formula; symmetry; system; functional; remark; result; experimental value
hexagonal NbB2; -; -; DFT (PBE); -; "density of states N(E) averaged over approximately EF ± 0.2 eV 0.355 states/eV per atom; average Fermi velocity 8.051 10⁵ m/s"; -
NiO; R-3m, No. 166; +2.4% uniaxial strain parallel to [0001]; revPBE; -; net spin moment 0.00 μ_B/atom; -
SrSnPCl; R3m, No. 160; -; DFT (PBE); doubtful: it includes the strain energy of another functional's geometry; heat of formation -1.20 eV per atom; -
ordered BaHf0.25Zr0.75O3; Im-3m, No. 229; +2% biaxial strain parallel to (001); DFT-LDA; -; volume 14.8 Å³/atom; -
TaCo2; Fd-3m, No. 227; -; DFT (PBE); doubtful: it includes the strain energy of another functional's geometry; heat of formation -0.21 eV per atom; -
ZnFe2Se4; Fd-3m; -; DFT (r2SCAN); not the ground state; "density of states N(E) averaged over approximately EF ± 0.4 eV 0.594 states/eV per atom; spin polarization around the Fermi energy 4.91 %; maximum local spin moment 2.440 Bohr magnetons"; -
In2Al4N5P; P3m1, No. 156; -; DFT (PBEsol); -; calculated electronic band gap 0.00 eV; -
TlSbO3; R-3, No. 148; -; CHGNet 0.3.0 (machine-learned potential); -; volume 17.3 Å³/atom; TlSbO3 (P6322): volume 17.40 Å³/atom (diffraction)
Pb2ZrSnO6; Pmm2; +1% biaxial strain in the (001) plane; PET-OMAD-S (machine-learned potential); -; "E_strain 2.080 meV per atom; average of the two in-plane principal stresses (tension taken as positive) 2.354 GPa"; -
TaWO5; Amm2; -; PET-OMat-S (machine-learned potential); -; frequency of the lowest Γ-point optical mode (negative values denote imaginary frequencies) 50.23 1/cm; -
ordered Cd0.5Hg0.5I2; P-4m2, No. 115; -; PET-MAD-S 1.6+D3(BJ) (machine-learned potential); -; "isotropic shear modulus μ (Hill approximation) 5.53 GPa; E_VRH 14.63 GPa; elastic stiffness constant C11 28.95 GPa; elastic stiffness constant C12 5.41 GPa; elastic stiffness constant C13 10.89 GPa; elastic stiffness constant C33 14.85 GPa"; -
Janus SnSSe; P3m1; -; DFT-LDA; -; volume 23.2 Å³/atom; -
W2O3S3; Cmm2, No. 35; -; PBE+D3(BJ); doubtful; "lattice constant c 5.506 Å; d_min(W–first shell) 1.710 Å"; -
γ-MoC; -; -; PW91; -; "density of states N(E) averaged over approximately EF ± 0.2 eV 0.213 states/eV per atom; average Fermi velocity 5.585 10⁵ m/s"; -
ZnSiO3; Ibam, No. 72; +0.75% uniaxial strain parallel to [100]; DFT (PBEsol); -; electron effective mass 0.46 mₑ; -
WTeSe; -; nanosheet; DFT (PBE); doubtful; IP 4.78 eV; -
In3Ga2N5; Cm; -; DFT-LDA; doubtful: the gap is so narrow that the bands may be inverted; electron effective mass 0.04 mₑ; -
ZnGeN2; P21/c; -; PET-OMat-S (machine-learned potential); -; volume 12.4 Å³/atom; ZnGeN2 (Pna21): volume 11.40 Å³/atom (diffraction)
Bi3SbSe6; -; nanosheet; DFT (PBEsol); -; "nearest-neighbor distance averaged over all atoms 2.842 Å; height difference Δz between the highest and lowest atoms 6.967 Å; cell length a 4.077 Å; b-axis length 7.075 Å; average first-shell bond length around the Se site 2.931 Å"; -
ordered Sn0.5Si1.5GeC; P3m1, No. 156; -; DFT (r2SCAN); doubtful: it includes the strain energy of another functional's geometry; heat of formation 0.22 eV per atom; -
ordered KCl0.5Br0.5; P4/mmm, No. 123; P = 1.5 GPa; DFT (PBE); -; volume 32.3 Å³/atom; -
Fe2GaAs; P2_1, No. 4; -2% biaxial strain parallel to (001); optB88-vdW; -; density of states N(E) averaged over approximately EF ± 0.2 eV 0.982 states/eV per atom; -
tetragonal Mn3Ga; -; -; DFT (PBEsol); -; net spin moment 0.40 μ_B/atom; saturation moment per atom 0.25 μB (tetragonal D0_22, approximate value)
Ga3AlO6; Cm; -; DFT (PBEsol); -; volume 10.2 Å³/atom; -